compound & space group & measured & theory & remark & result \\
\hline
orthorhombic ZnBiI & No. 63 & - & revM11 & doubtful & calculated minimum direct band gap 4.998 eV \\
HfO2 & Pmn21 & HfO2 (P21/c): volume = 11.53 Å³/atom (diffraction) & MS1 & - & V/N 11.1 Å^3/atom \\